Calculated properties

Calculations on monoclinic Y2AgF8 in C2/m with r2SCAN yield a near-Fermi-level density of states (DOS, window half-width ≈ 0.4 eV) of 0.230 states/eV per atom. Calculations on WTa5C6 in C222 with MGGAC yield a near-Fermi-level density of states (DOS, window half-width ≈ 0.4 eV) of 0.369 states/eV per atom. Calculations on Mg2ScWO6 in C2/m with r2SCAN yield a near-Fermi-level density of states (DOS, window half-width ≈ 0.4 eV) of 0.399 states/eV per atom and a highest zone-center phonon frequency of the computed cell of 779.6 cm⁻¹. With r2SCAN, we obtain for cubic CoAl2 in Fm-3m a near-Fermi-level density of states (DOS, window half-width ≈ 0.4 eV) of 0.578 states/eV per atom, a modulus of rigidity (Hill average) of 53.54 GPa, an E_Hill of 140.8 GPa, a C11 of 206.9 GPa, a C12 of 87.30 GPa and a C44 of 49.72 GPa. Calculations on Ti6Se5O in P-62m with vdW-DF-cx yield a near-Fermi-level density of states (DOS, window half-width ≈ 0.4 eV) of 0.369 states/eV per atom. With AM05, we obtain for orthorhombic CaPdRuSi2 in F222 a near-Fermi-level density of states (DOS, window half-width ≈ 0.4 eV) of 0.414 states/eV per atom. With LDA, we obtain for orthorhombic IrGe2 in Pnnm a near-Fermi-level density of states (DOS, window half-width ≈ 0.4 eV) of 0.415 states/eV per atom. With TPSS, we obtain for Cr3Si-type Nb3Rh a near-Fermi-level density of states (DOS, window half-width ≈ 0.4 eV) of 0.918 states/eV per atom. Calculations on HfWTiN3 in P-3m1 (on the lattice of HfZrTiN3) with MS-PBEl yield a near-Fermi-level density of states (DOS, window half-width ≈ 0.4 eV) of 0.486 states/eV per atom. With TM, we obtain for CuAu-I-type PtMn a near-Fermi-level density of states (DOS, window half-width ≈ 0.4 eV) of 0.467 states/eV per atom and a largest local magnetic moment (spin contribution) of 3.756 Bohr magnetons. In experiments on it, the ordered moment is 4.3 μB (powder, for Mn, 295 K, neutron diffraction). With HSE06, we obtain for Co4Ge in I4/m a near-Fermi-level density of states (DOS, window half-width ≈ 0.4 eV) of 0.254 states/eV per atom, a spin polarization around the Fermi energy of -2.81 % and a largest local magnetic moment (spin contribution) of 1.867 Bohr magnetons. Calculations on tetragonal Pd3FeAg2 in P4/mmm with WC yield a near-Fermi-level density of states (DOS, window half-width ≈ 0.4 eV) of 0.666 states/eV per atom, a spin polarization around the Fermi energy of -47.30 % and a largest local magnetic moment (spin contribution) of 3.182 Bohr magnetons. With MS0, we obtain for CsCl-type ScZn a near-Fermi-level density of states (DOS, window half-width ≈ 0.4 eV) of 0.730 states/eV per atom. With r2SCAN, we obtain for tetragonal CoRh3Si8 in P422 a near-Fermi-level density of states (DOS, window half-width ≈ 0.4 eV) of 0.293 states/eV per atom, a highest zone-center phonon frequency of the computed cell of 426.4 cm⁻¹ and an alloy formation enthalpy from the I4/mcm parent compounds CoSi2 and RhSi2 of 13.50 meV atom⁻¹. Calculations on tetragonal NiBiIn4 in P4/mmm with rVV10 yield a near-Fermi-level density of states (DOS, window half-width ≈ 0.4 eV) of 0.495 states/eV per atom. Calculations on orthorhombic Hf3Ag2AuZn6 in Immm with SOGGA yield a near-Fermi-level density of states (DOS, window half-width ≈ 0.4 eV) of 0.410 states/eV per atom and an alloy formation enthalpy from the Fm-3m parent compounds HfAgZn2 and HfAuZn2 of -0.853 meV atom⁻¹.